DFT results

crystal & space group & system & theory & remark & result & experiment \\
\hline
NiAs-type aluminum arsenide & P6_3/mmc & uniaxial [0001] strain of +2% & HSEsol+SOC & doubtful & strain energy per atom 2.783 meV per atom & - \\
Cs2Mg2KTlTe4 & Cm & +4.5% shear strain between [100] and [010] & DFT (r2SCAN) & - & calculated E_g 2.06 eV & - \\
Mg4LaAl3 & P4/mmm & - & revTPSS & - & near-Fermi-level density of states (DOS, window half-width ≈ 0.2 eV) 0.392 states/eV per atom & - \\
LaZnSb & P6_3/mmc & - & PET-MAD-S 1.6 (machine-learned potential) & doubtful: it relaxed to a cell whose proportions differ from the given one's by over 8% & lowest zone-center optical phonon frequency (negative if imaginary) 43.58 cm⁻¹ & - \\
LiAgIn2Se4 & Fmm2 & - & hybrid DFT (HSE06) & - & calculated E_g 1.54 eV & - \\
HfVO4 & C2/m & +2.4% biaxial strain in the (001) plane, other dimensions held & PET-OMat-S (machine-learned potential) & - & strain energy per atom 15.50 meV per atom; average of the two in-plane principal stresses (tension taken as positive) 7.252 GPa & - \\
Ca2AuO2I & R-3m & +0.75% (10-10) biaxial strain & DFT (r2SCAN) & doubtful: the k-mesh, or the interpolation on it, may be too coarse & 193 nm refractive index 2.291; extinction coefficient κ (λ = 193 nm) 1.279 & - \\
Sb2Se3 (antimony selenide) & R-3c & - & PET-OMAD-S (machine-learned potential) & - & formation energy from the elements -0.18 eV atom⁻¹ & Sb2Se3 (Pnma): formation enthalpy -128.7 kJ/mol (298.15 K) \\
Mg2VO3 & Immm & - & PBEsol+SOC & - & net magnetization 0.00 μ_B/atom & - \\
ZnV2O4 & I41/amd & +3% biaxial strain in the (001) plane & DFT (r2SCAN) & - & net magnetization 0.00 μ_B/atom & - \\
Pb4SrTe5 & R-3m & - & DFT (r2SCAN) & - & average volume per atom 35.6 Å³/atom & - \\
La2RhIn4Ge2 & I4/mmm & - & r2SCAN+D3(BJ)+SOC & - & near-Fermi-level density of states (DOS, window half-width ≈ 0.2 eV) 0.396 states/eV per atom & - \\
BaAu3Cu2 & P6/mmm & - & HSEsol & doubtful: it relaxed to a cell whose proportions differ from the given one's by over 8% & average volume per atom 19.3 Å³/atom & - \\
Sn (tin) & Cmcm & -3% (001) biaxial strain & hybrid DFT (HSE06) & - & average volume per atom 36.4 Å³/atom & unstrained Sn (I41/amd): volume 27.05 Å³/atom (diffraction) \\
B3AlN3As & Pmm2 & - & PET-OMat-S (machine-learned potential) & - & lowest zone-center optical phonon frequency (negative if imaginary) 78.66 cm⁻¹ & - \\
Sb2O3 & P21/c & - & rev-vdW-DF2 & - & formation energy from the elements -1.46 eV atom⁻¹ & Sb2O3 (phase not stated): formation enthalpy -708.8 kJ/mol (298 K) \\
MnSiN2 (manganese silicon nitride) & P6_3/mmc & - & DFT (PBEsol) & not the ground state & bulk modulus B_0 200 GPa & - \\
H6VO3F3 & R3m & - & hybrid DFT (HSE06) & doubtful: it includes the strain energy of another functional's geometry & formation energy from the elements -1.81 eV atom⁻¹ & - \\
Co2Sb3 & R-3c & - & DFT (PBEsol) & - & near-Fermi-level density of states (DOS, window half-width ≈ 0.2 eV) 0.810 states/eV per atom & - \\
SnSeO & P3m1 & - & r2SCAN+D3(BJ) & - & near-Fermi-level density of states (DOS, window half-width ≈ 0.4 eV) 0.161 states/eV per atom & - \\
Mg3Y2O6 & R3m & - & DFT (PBEsol) & - & CBM effective mass 0.47 m₀ & - \\
naquite (iron monosilicide) & - & - & HSEsol & - & calculated E_g 1.42 eV & band gap 0.07 eV (cubic B20, single crystal, infrared reflectivity) \\
VF3Cl & Pm-3m & - & DFT (r2SCAN) & - & average volume per atom 12.3 Å³/atom & - \\
MgNbFeAl & F-43m & - & hybrid DFT (HSE06) & - & formation energy from the elements 0.26 eV atom⁻¹ & - \\